Simulation summary

According to Stillinger-Weber (force field), rhombohedral Zn3Hg2S4Se [R3m, rhombohedral] (remark: without LO-TO splitting) has an ω_max(Γ) of 452 1/cm.
According to hybrid DFT (HSE06), CuSn4 [Ccce] (remark: without LO-TO splitting) has an ω_max(Γ) of 154 1/cm.
At the hybrid DFT (HSE06) level, SrMg2H6 [P4/mmm] (at 8 GPa) (remark: without LO-TO splitting) shows an ω_max(Γ) of 2118 1/cm.
At the hybrid DFT (HSE06) level, tetragonal CoV2 [I4/mcm, tetragonal] (remark: without LO-TO splitting) shows an ω_max(Γ) of 359 1/cm.
According to hybrid DFT (HSE06), cubic Lu3MgO [Pm-3m, cubic] ((111) in-plane biaxial strain of +1%) (remark: without LO-TO splitting) has an ω_max(Γ) of 339 1/cm.
According to SevenNet-0 (machine-learned potential), tetragonal VLaNaO4 [P4/nmm, tetragonal] (-1.5% [001] uniaxial strain) (remark: not the ground state; without LO-TO splitting) has an ω_max(Γ) of 881 1/cm.
According to PET-OMAD-S (machine-learned potential), rhombohedral Hg3MgS2Te2 [R3m, rhombohedral] (remark: without LO-TO splitting) has an ω_max(Γ) of 335 1/cm.
According to hybrid DFT (HSE06), δ-tungsten mononitride (shear strain of +1.8% between the [1-100] and [11-20] directions) (remark: without LO-TO splitting) has an ω_max(Γ) of 498 1/cm.
According to DFT-PBEsol, hexagonal ZnAu3 [P-6m2, hexagonal] (remark: without LO-TO splitting) has an ω_max(Γ) of 211 1/cm.
At the DFT (r2SCAN) level, tetragonal GaInHf2 [P4/mmm, tetragonal] (remark: without LO-TO splitting) shows an ω_max(Γ) of 208 1/cm.
At the PET-MAD-S 1.6+D3(BJ) (machine-learned potential) level, monoclinic Sn3S4Se2 [C2/m, monoclinic] (-1.5% [010] uniaxial strain) (remark: without LO-TO splitting) shows an ω_max(Γ) of 335 1/cm.
According to PET-OMAD-S (machine-learned potential), monoclinic Sn5Si7 [Cm, monoclinic] (remark: without LO-TO splitting) has an ω_max(Γ) of 460 1/cm.
According to DFT-PBEsol, orthorhombic AuRb2Cl [Cmcm, orthorhombic] (remark: without LO-TO splitting) has an ω_max(Γ) of 148 1/cm.
At the DFT-PBEsol level, GaAlN2 [P3m1] (remark: without LO-TO splitting) shows an ω_max(Γ) of 700 1/cm.
According to DFT-PBEsol, orthorhombic Sr4OSe3 [Pmmm, orthorhombic] (remark: without LO-TO splitting) has an ω_max(Γ) of 236 1/cm.
According to r2SCAN+D3(BJ)-ATM, cubic aluminum nitride [Fm-3m, cubic] ((001) in-plane biaxial strain of -1.2%) (remark: without LO-TO splitting) has an ω_max(Γ) of 526 1/cm. In the lab, AlN (F-43m) shows a highest zone-centre phonon of 646 cm⁻¹ (film, infrared spectroscopic ellipsometry).
At the DFT-PBEsol level, beta-TaNO (under biaxial strain of +2% in the (001) plane, other dimensions fixed) (remark: without LO-TO splitting) shows an ω_max(Γ) of 779 1/cm. Experimentally, unstrained TaNO (P21/c) has a highest zone-centre phonon of 835 cm⁻¹ (powder, Raman at ambient conditions).
According to MACE-MPA-0 (machine-learned potential), orthorhombic Zn3Pt2Y [Imm2, orthorhombic] (remark: without LO-TO splitting) has an ω_max(Γ) of 263 1/cm.
At the PET-OMat-S (machine-learned potential) level, tetragonal CdLa2O2 [I4/mmm, tetragonal] (remark: without LO-TO splitting) shows an ω_max(Γ) of 368 1/cm.
According to DFT-PBEsol, monoclinic iron chromium sulfide [C2/m, monoclinic] ((001) in-plane biaxial strain of -0.8%) (remark: without LO-TO splitting) has an ω_max(Γ) of 454 1/cm. When unstrained FeCr2S4 (cubic spinel, Fd-3m) is measured, the highest zone-centre phonon is 380 cm⁻¹ (single crystal, FIR reflectivity).
According to rVV10, monoclinic PtSnS2TeSe [C2/m, monoclinic] (-1.2% [010] uniaxial strain) (remark: without LO-TO splitting) has an ω_max(Γ) of 282 1/cm.
According to DFT (r2SCAN), orthorhombic Al2B3As3Sb2 [Imm2, orthorhombic] (remark: without LO-TO splitting) has an ω_max(Γ) of 601 1/cm.
At the PET-OMat-S (machine-learned potential) level, Cd4SSe3 [Pm] (-0.8% biaxial strain in the (001) plane) (remark: without LO-TO splitting) shows an ω_max(Γ) of 250 1/cm.
According to PBE0+SOC, orthorhombic CuCsSe [Cmcm, orthorhombic] (-2.4% [100] uniaxial strain) (remark: without LO-TO splitting) has an ω_max(Γ) of 325 1/cm.
According to DFT-PBEsol, trigonal PtLaSb [P3m1, trigonal] (remark: without LO-TO splitting) has an ω_max(Γ) of 190 1/cm.
At the DFT-PBEsol level, hafnon (hafnium orthosilicate) (under an applied pressure of 5 GPa) (remark: without LO-TO splitting) shows an ω_max(Γ) of 1046 1/cm. In the lab, HfSiO4 (I41/amd) at ambient pressure shows a highest zone-centre phonon of 1018 cm⁻¹ (Raman spectroscopy).
According to MACE-MPA-0 (machine-learned potential), stannite-type SnCdCu2Te4 (+0.8% [001] uniaxial strain) (remark: without LO-TO splitting) has an ω_max(Γ) of 172 1/cm. In the lab, unstrained SnCdCu2Te4 (I-42m) shows a highest zone-centre phonon of 196 cm⁻¹ (powder, Raman).
According to SevenNet-l3i5 (machine-learned potential), SnGe4Se4Te [R3m] (+1.5% biaxial strain in the (0001) plane) (remark: without LO-TO splitting) has an ω_max(Γ) of 191 1/cm.
At the PET-OMAD-S (machine-learned potential) level, triclinic Bi3Ga3Te4Se2 [P-1, triclinic] (remark: without LO-TO splitting) shows an ω_max(Γ) of 128 1/cm.
According to EAM (force field), tetragonal AlAg5 [P4/mmm, tetragonal] (+0.75% [100] uniaxial strain) (remark: without LO-TO splitting) has an ω_max(Γ) of 243 1/cm.
According to DFT-PBEsol, B1 scandium monosulfide (+3.6% uniaxial deformation along [110], cell otherwise fixed) (remark: without LO-TO splitting) has an ω_max(Γ) of 328 1/cm.
According to DFT (r2SCAN), rhombohedral BiInO3 [R-3, rhombohedral] (under an applied pressure of 2 GPa) (remark: without LO-TO splitting) has an ω_max(Γ) of 559 1/cm.